Q: What does DFT (LDA) give for Mg3O4Pb (space group I4mm)?
A: The calculated lowest direct bandgap is 1.342 eV.

Q: What does DFT (LDA) give for ordered Cd0.5Zn0.5O (space group P-4m2) (under biaxial strain of +1.2% in the (001) plane)?
A: The cell volume per atom is 13.4 A^3/atom.

Task: estimate the DFT-PBE result for inverse Heusler Mn2RuSi (remark: doubtful).
Answer: cell volume per atom 12.1 A^3/atom

Q: What does EAM (force field) give for Al4CoPt (space group I422) (remark: doubtful: it relaxed to a cell whose proportions differ from the given one's by over 8%)?
A: The cell volume per atom is 16.2 A^3/atom.

Task: estimate the PET-MAD-S 1.6 (machine-learned potential) result for ordered Y3Sc0.5In0.5N4 (space group C2/m) (ε = +2.4% along [001], all other strain components zero).
Answer: elastic strain energy 7.493 meV per atom and σ (uniaxial, tension positive) 6.967 GPa

Task: estimate the PET-MAD-S 1.6 (machine-learned potential) result for GeO2 (space group C2221) (+1% biaxial strain in the (001) plane).
Answer: elastic strain energy 0.650 meV per atom and mean in-plane stress σ∥ (positive = tensile) 0.655 GPa

Task: estimate the r²SCAN+D3(BJ) result for half-Heusler AsLiZn (space group F-43m).
Answer: cell volume per atom 16.8 A^3/atom

As measured, Li2RhAl (F-43m) has a volume of 13.57 Å³/atom (diffraction).
Task: estimate the rev-vdW-DF2 result for Li2RhAl (space group F-43m).
Answer: cell volume per atom 13.5 A^3/atom

Q: What does DFT-PBE give for Dy2Fe3Ga2Ge3 (space group Ibam)?
A: The formation energy per atom is -0.44 eV per atom.

Q: What does LAK give for C7Si (space group P-43m)?
A: The electron effective mass m* is 0.41 m0.

Q: What does DFT-PBE give for Pt2Al3 (space group P-3m1) (at 4 GPa)?
A: The cell volume per atom is 15.9 A^3/atom.

Q: What does MACE-MPA-0 (machine-learned potential) give for BCoPt (space group Ima2) (remark: without LO-TO splitting)?
A: The highest phonon wavenumber at q = 0 (without LO–TO splitting) is 451 cm^-1.

Task: estimate the DFT (LDA) result for HfMoN2 (space group P4/nmm).
Answer: density of states within about 0.2 eV of the Fermi energy 0.623 states/eV per atom

Q: What does DFT-PBE give for Co3Cu3NiZn (space group P-6m2)?
A: The density of states within about 0.2 eV of the Fermi energy is 0.815 states/eV per atom, the electron spin polarization in an energy window around EF is -54.30 % and the highest spin magnetic moment among all atomic sites is 1.520 Bohr magnetons.

Task: estimate the DFT-r2SCAN result for K2ZrWO6 (space group P4/mmm) (at 6 GPa).
Answer: density of states within about 0.2 eV of the Fermi energy 0.090 states/eV per atom

Task: estimate the PET-OMat-S (machine-learned potential) result for Co3Cu3V2 (space group C2/m) (remark: without LO-TO splitting).
Answer: highest phonon wavenumber at q = 0 (without LO–TO splitting) 278 cm^-1

Q: What does SevenNet-l3i5 (machine-learned potential) give for AlO6Sc3 (space group R3)?
A: The single-crystal elastic constant C44 is 85.45 GPa, the Hill-averaged Poisson ratio is 0.296, the polycrystalline longitudinal elastic wave velocity vl is 8.656 km/s, the transverse sound velocity vt of the polycrystalline aggregate is 4.657 km/s and the θD from elastic constants is 694.3 K.

Task: estimate the rSCAN result for ordered In0.75Al0.125Ga0.125Te (space group Amm2) (remark: doubtful: it includes the strain energy of another functional's geometry).
Answer: formation energy per atom -0.39 eV per atom

Task: estimate the vdW-DF result for Pb2CGe (space group P3m1).
Answer: cell volume per atom 27.3 A^3/atom

Task: estimate the DFT-PBEsol result for ordered ZnS0.5Se0.25Te0.25 (space group Pmm2).
Answer: longest Se–X distance (X = first-shell neighbor) 2.440 angstrom

Task: estimate the DFT-PBE result for Pb3S2Se4Zn3 (space group P4mm).
Answer: cell volume per atom 25.0 A^3/atom

As measured, Ga4PAs3 (alloy, F-43m) has a band gap of 1.72 eV (film, photoluminescence).
Q: What does PBE0@PBE give for Ga4PAs3 (space group Amm2)?
A: The calculated energy gap is 2.28 eV.

Q: What does DFT (LDA) give for IrO8RuTi2 (space group Cmm2) (uniaxially strained by -3% along [010])?
A: The magnetic moment is 0.00 μ_B/atom.

Q: What does DFT-PBE give for ordered Cd0.5Zn0.5S0.5Se0.5 (space group P3m1) (under biaxial strain of -1% in the (0001) plane)?
A: The cell volume per atom is 24.5 A^3/atom.

Q: What does revPBE+U give for AgCrTe2 (space group R3m) (under biaxial strain of +2% in the (0001) plane)?
A: The magnetic moment is 0.75 μ_B/atom.

Task: estimate the DFT-PBEsol result for MgPb2S2Se (space group P-3m1) (under biaxial strain of +1% in the (0001) plane) (remark: without LO-TO splitting).
Answer: highest phonon wavenumber at q = 0 (without LO–TO splitting) 241 cm^-1

Task: estimate the PBE+D3(BJ) result for TiSiS2 (space group Pmm2) (remark: without LO-TO splitting).
Answer: highest phonon wavenumber at q = 0 (without LO–TO splitting) 327 cm^-1

Q: What does PET-MAD-S 1.6 (machine-learned potential) give for ordered Zr0.5Ti0.5Si2 (space group C2/m) (under biaxial strain of -1.6% in the (100) plane)?
A: The cell volume per atom is 15.2 A^3/atom.

Q: What does r²SCAN+rVV10 give for Fe2Pt3 (space group R-3m) (antiferromagnetic order between adjacent (11-20) planes)?
A: The magnetic moment is 0.00 μ_B/atom.

Q: What does PET-OMat-S (machine-learned potential) give for Hf4PtSi3 (space group Pm)?
A: The cell volume per atom is 17.9 A^3/atom.

Q: What does DFT-PBEsol give for ordered AlAs0.8Sb0.2 (space group R3m)?
A: The hole conductivity effective mass (directional harmonic mean) is 0.254 m0.

Q: What does LAK give for ordered TiS1.75Se0.25 (space group P3m1)?
A: The density of states within about 0.4 eV of the Fermi energy is 0.245 states/eV per atom.